Simulation summary

We ran DFT-PBE on corundum (alumina) and found that its bulk modulus is 231 GPa. Measurements on it find a bulk modulus of 250 GPa (corundum). We ran r2SCAN+D3(BJ) on a two-dimensional (2D) nanosheet of Mo1 S3 Se1 W1 (Cm) (layer number N = 1) and found that its mean distance to the nearest neighbour is 2.420 Å, its height between the outermost atoms is 3.268 Å, its lattice constant a is 3.206 Å and its lattice constant b is 5.547 Å. We ran MACE-MPA-0 (machine-learned potential) on Al1 In1 O6 Sc2 (Cm) and found that its shear modulus (Hill average) is 54.70 GPa, its Young's modulus (Hill average) is 133.2 GPa, its highest zone-centre vibration of the computed cell is 745.7 cm⁻¹, its Poisson's ratio (Hill average) is 0.218, its longitudinal speed of sound in a polycrystal is 5.907 km/s and its transverse speed of sound in a polycrystal is 3.549 km/s. When Cd5HgSTe5 (P3m1) is calculated with HSE03, the theoretical widest gap near the Fermi level is 0.323 eV and the theoretical gap between filled and empty levels is 0.323 eV. We ran DFT-PBEsol on a neutral Ru vacancy in WRu (P-6m2) (36-atom cell) and found that its mean outward shift of the defect site's first shell of neighbours is -0.006 Å and its largest shift of a host atom is 0.052 Å. When a two-dimensional (2D) nanosheet of vanadium tetrafluoride (VF₄) is calculated with RPBE, the largest spin moment on one atom is 0.999 μB. When CdHg2ZnS2Se2 (Pmm2) is calculated with DFT-PBEsol, the volume is 25.3 Å³ per atom. When Ga_Si (site 1 of 4) in C3 Si2 Sn1 (Cm) (site fraction 1/8) is calculated with r2SCAN+D3(BJ), the substitution energy is 1.95 eV. We ran DFT (LDA) on C_N (site 2 of 2) in boron nitride (BN) (P6̄m2) (x_C = 12.5%) (remark: doubtful: the moment doesn't fit the electron count, so bands are partly filled on this k-mesh) and found that its theoretical widest gap near the Fermi level is 2.811 eV and its theoretical gap between filled and empty levels is 0.000 eV. In experiments on undoped BN (P-6m2), the optical gap is 6.04 eV (deep-UV cryogenic micro-photoluminescence of the exciton). We ran DFT-PBEsol on Zn_Ga (site 1 of 2) in Al2 As5 Ga2 In1 (Cm) (site fraction 1/6) and found that its theoretical gap between filled and empty levels is 0.000 eV and its theoretical widest gap near the Fermi level is 0.230 eV. We ran DFT-HSE06 on a film with its surfaces parallel to the (010) planes of Ca1 H4 Sr1 (~14 Å thick, indexed on the ordered crystal's axes, outermost H replaced by Br) and found that its ionization energy is 6.47 eV. We ran DFT-PBE on Mo1 O4 W1 (Cm) (remark: doubtful) and found that its electron effective mass is 0.66 electron masses.